Formula & Symmetry & System & Theory & Remark & Result & lab value \\
\hline
Cu3Au-type PdCu3 & - & - & DFT (r2SCAN) & - & VRH Poisson's ratio 0.359; vL (polycrystal) 4.883 km/s; S-wave velocity of the polycrystalline material 2.291 km/s; elastic-constant Debye temperature TD 331.3 K & PdCu3 (Fm-3m): Debye temperature = 323 K (calorimetric, disordered) \\
C4 Si3 Ti1 & Cm & - & DFT (r2SCAN) & - & ρ 3.617 g/cm^3; mean NN distance 1.778 Å; unit-cell parameter a 9.369 Å; b-axis length 2.737 Å; c-axis lattice parameter 6.837 Å; ∠(a, c) of the conventional cell 109.3 ° & - \\
Se4 Sn1 Ti1 & - & free-standing 2D crystal, in the unit cell of HfSnSe4 & DFT (LDA) & - & vacuum work function 6.10 eV & - \\
C1 Si7 & P3m1 & under 6 GPa & GFN1-xTB (tight binding) & - & computed electronic band gap 0.00 eV & - \\
iron(II) telluride & - & free-standing 2D crystal, in the unit cell of FeSe & DFT (r2SCAN) & - & largest local spin magnetic moment μ_spin 2.666 μ_B & - \\
ordered W0.5Mo0.5Se3 & - & free-standing 2D crystal & DFT (PBE) & - & vacuum work function 4.83 eV & - \\
Sn2CGe & P63mc & - & PET-OMat-S (machine-learned potential) & - & lowest Γ-point phonon frequency excluding acoustic modes (imaginary reported as negative) 35.56 cm^-1 & - \\
Mn1 Sb2 Sr1 & I-4m2 & under 8 GPa & rev-vdW-DF2+U & - & largest local spin magnetic moment μ_spin 4.252 μ_B & Mn1 Sb2 Sr1 (orthorhombic Pnma) at ambient pressure: ordered moment = 4 μB (single crystal, for Mn, 80 K, single-crystal neutron diffraction) \\
β-Cu2HgI4 & I-42m & +1.2% uniaxial strain along [110] & GFN1-xTB (tight binding) & - & hole eff. mass (directional harmonic avg.) 1.464 mₑ; strain-induced change in total energy 0.462 meV per atom; uniaxial stress (+ tensile, − compressive) 0.380 GPa & - \\
21R-silicon carbide & - & biaxial ε∥ = +1.6%, (10-10) plane & GFN1-xTB (tight binding) & - & electron effective mass m* 0.58 mₑ & unstrained SiC (α, wurtzite, P63mc): electron mass = 0.6 m_e \\
phenacite-type germanium nitride & - & - & DFT (PBEsol) & - & electron effective mass m* 0.23 mₑ & - \\
Bi2 Pb3 & P-3m1 & - & DFT (PBE) & doubtful & DOS near EF (about ±0.2 eV) 0.393 states/eV per atom & - \\
zirconium disulfide & P21/c & +1.5% [001] uniaxial strain & DFT (PBEsol) & - & electron effective mass m* 0.54 mₑ & - \\
wurtzite copper(I) chloride & P63mc & -1.6% [1-100] uniaxial strain & GFN1-xTB (tight binding) & - & hole eff. mass (directional harmonic avg.) 2.636 mₑ; strain-induced change in total energy 0.598 meV per atom; uniaxial stress (+ tensile, − compressive) -0.567 GPa & unstrained CuCl (F-43m): hole mass = 1.8 m_e (from exciton reduced and total masses, exciton spectroscopy) \\
molybdenum disulphide & - & free-standing 2D crystal, uniaxial ΔL/L0 = +1.6% along the in-plane direction orthogonal to a shortest lattice vector & DFT (PBEsol) & - & strain-induced change in total energy 2.871 meV per atom; uniaxial stress (tension positive) 2.057 N/m & - \\
Mn1 Ni2 Pt1 & Pmmm & - & DFT (PBEsol) & not the ground state & atomic volume 12.1 Å^3/atom & - \\
In3 Na5 O4 & Pmm2 & - & DFT (r2SCAN) & - & unit-cell parameter a 3.502 Å; b-axis length 7.609 Å; c-axis lattice parameter 8.023 Å; ρ 4.066 g/cm^3; mean NN distance 2.243 Å; shortest bond length from In to its first coordination sphere 2.138 Å & - \\
Mg2ZnO3 & P-3m1 & - & DFT (r2SCAN) & without LO-TO splitting & ω_max(Γ) 618 cm^-1 & - \\
Ag1 In1 O1 Se1 & Pmm2 & under 2 GPa & PBE+D3(BJ) & doubtful & Fermi velocity averaged over the Fermi surface 6.526 10⁵ m/s & - \\
F2 Mo1 O4 Sn1 & Pmmm & - & DFT (PBE) & - & unit-cell parameter a 3.842 Å; b-axis length 4.141 Å; c-axis lattice parameter 7.846 Å; ρ 4.212 g/cm^3; mean NN distance 1.918 Å; shortest bond length from F to its first coordination sphere 2.071 Å & - \\
ordered Sn0.1Ge0.9 & Imm2 & - & DFT (LDA) & - & E_form 0.02 eV/atom & - \\
zinc silicon nitride & R3m & - & PBE+D3 & - & electron effective mass m* 0.22 mₑ & - \\
Al4N2AsSb & P-42m & - & DFT (PBEsol) & - & bulk modulus B0 101 GPa & - \\
1T-hafnium disulfide & P-3m1 & biaxial ε∥ = -1%, (0001) plane & LDA (VWN) & - & computed electronic band gap 0.60 eV & unstrained HfS2 (P-3m1): band gap = 1.96 eV \\
Al1 Ga1 In4 S3 Se3 & Cm & under 1.5 GPa & DFT (LDA) & - & atomic volume 21.5 Å^3/atom & - \\
α-Ga4GeO8 & C2/m & +1% biaxial strain in the (010) plane & PBE+D3 & - & computed direct band gap 2.129 eV & - \\
ordered Ta0.5Nb0.5P & P-6m2 & under 8 GPa & r2SCAN+rVV10 & - & atomic volume 15.2 Å^3/atom & - \\
lithium niobate & R3m & - & GW (G0W0 from LDA) & - & computed electronic band gap 4.56 eV & LiNbO3 (R3c): band gap = 3.76 eV (powder, diffuse reflectance) \\
Li2 Nb1 O6 Ta1 & R-3 & - & DFT (PBEsol) & - & bulk modulus B0 149 GPa & - \\
columbite titanium dioxide & - & - & DFT (PBEsol) & - & hole eff. mass (directional harmonic avg.) 1.463 mₑ & TiO2 (anatase, I41/amd): hole mass = 0.8 m_e \\
Nb2 Se6 Zn1 & P42/mnm & - & DFT (PBE) & - & ρ 5.600 g/cm^3; mean NN distance 2.560 Å; unit-cell parameter a 6.214 Å; c-axis lattice parameter 11.13 Å; Zn-site bond length averaged over the 6 nearest neighbours 2.611 Å & - \\
germanium disulfide & Ibam & - & PBEsol0 & - & computed direct band gap 3.737 eV & - \\